1. RuBr3 in C2/m: PBEsol+SOC magnetic moment 0.24 μB/atom
2. FeAl in Pm-3m, cubic: r2SCAN magnetic moment 0.40 μB/atom
3. Fr2MoCuI6 in Fm-3m, cubic: mBJ (remark: not the ground state) magnetic moment 0.30 μB/atom
4. L21 TiCo2Ge: mTASK magnetic moment 0.50 μB/atom [experiment: saturation moment per atom = 0.485 μB (L2_1)]
5. Dy2CuAu in Fm-3m, cubic, +1.5% shear strain between [110] and [001]: WC magnetic moment 2.37 μB/atom
6. LaIrCo2 in R-3m, on the lattice of LaFeCo2: PBEsol magnetic moment 0.42 μB/atom
7. Co2FeAl in Fm-3m, cubic, -3.6% uniaxial strain along [001], other dimensions held: LDA magnetic moment 1.16 μB/atom [experiment: unstrained Co2FeAl (L2_1, Fm-3m): saturation moment per atom = 1.32 μB (4 K)]
8. Ni2CuAgC8N8 in Amm2, orthorhombic: LDA (remark: doubtful: the run may have ended in a false, metastable or unconverged electronic or spin state) magnetic moment 0.00 μB/atom
9. ZrTiVS6 in P3m1, trigonal, on the lattice of ZrTiSnS6: r2SCAN magnetic moment 0.11 μB/atom
10. HfAl2Mn3 in P4/mmm, tetragonal: LDA (VWN) (remark: doubtful: the result may owe much to the strain of another method's geometry) magnetic moment 1.03 μB/atom
11. MnAl in Pm-3m, cubic, -0.8% biaxial strain in the (110) plane: LDA magnetic moment 0.89 μB/atom
12. Fr2MoAgBr6 in Fm-3m, cubic: r2SCAN magnetic moment 0.30 μB/atom
13. Co3AlNi2 in P3m1, trigonal: r2SCAN magnetic moment 1.05 μB/atom
14. NiCu2Pt in P4/mmm, tetragonal, on the lattice of NiCu2In: PBEsol+SOC magnetic moment 0.01 μB/atom
15. HfMnAu4 in C2/m, +4.5% shear strain between [010] and [100]: r²SCAN+rVV10 magnetic moment 0.73 μB/atom
16. Fe5NiGa2 in I4/mmm, -3% biaxial strain in the (100) plane: vdW-DF-cx magnetic moment 1.45 μB/atom
17. Ni5Al in Cmmm, orthorhombic: r2SCAN magnetic moment 0.37 μB/atom
18. full-Heusler TiCo2Ga, +1.5% biaxial strain in the (001) plane: LDA magnetic moment 0.11 μB/atom [experiment: unstrained TiCo2Ga (Fm-3m): saturation moment per atom = 0.1875 μB]
19. MoRu in Pm-3m, cubic: PBEsol+SOC (remark: doubtful) magnetic moment 0.28 μB/atom
20. LaFe2Si in R-3m, rhombohedral: HSE06 magnetic moment 1.17 μB/atom
21. Co3RuPd4Si4 in I-42m, tetragonal: AM05 magnetic moment 0.16 μB/atom
22. Mg2Co3Ga in R-3m, rhombohedral, +1% biaxial strain in the (0001) plane: LDA (VWN) magnetic moment 0.57 μB/atom
23. MgPd3Ni2 in P-3m1: PBEsol magnetic moment 0.22 μB/atom
24. V2SiO5 in I41/amd, tetragonal, -1.5% uniaxial strain along [001]: HSE06 magnetic moment 0.50 μB/atom
25. ScTiFe4 in F-43m, cubic: BEEF-vdW (remark: doubtful) magnetic moment 1.01 μB/atom
26. TiCu3 in I4/mmm, tetragonal, on the lattice of TiAl3: LDA magnetic moment 0.02 μB/atom
27. CsCl-type VFe: BLYP (remark: doubtful) magnetic moment 0.43 μB/atom [experiment: saturation moment per atom = 0.49 μB (CuZn type, 0 K, ordered state)]
28. Co2Pt2IrAl in P4mm, tetragonal, on the lattice of Co2Pt2NiAl: LDA+SOC magnetic moment 0.50 μB/atom
29. Mg2MnI6 in C2/m, monoclinic: r²SCAN+rVV10 magnetic moment 0.56 μB/atom
30. LiFeF4 in Cmmm, +1.6% uniaxial strain along [100]: r²SCAN+rVV10 magnetic moment 0.00 μB/atom
31. Mn2AuC in C2/m, monoclinic: rev-vdW-DF2 magnetic moment 1.27 μB/atom
32. gamma′-Ni3Al, -1% uniaxial strain along [001]: LDA+SOC magnetic moment 0.14 μB/atom [experiment: unstrained Ni3Al (L12, Pm-3m): saturation moment per atom = 0.0575 μB]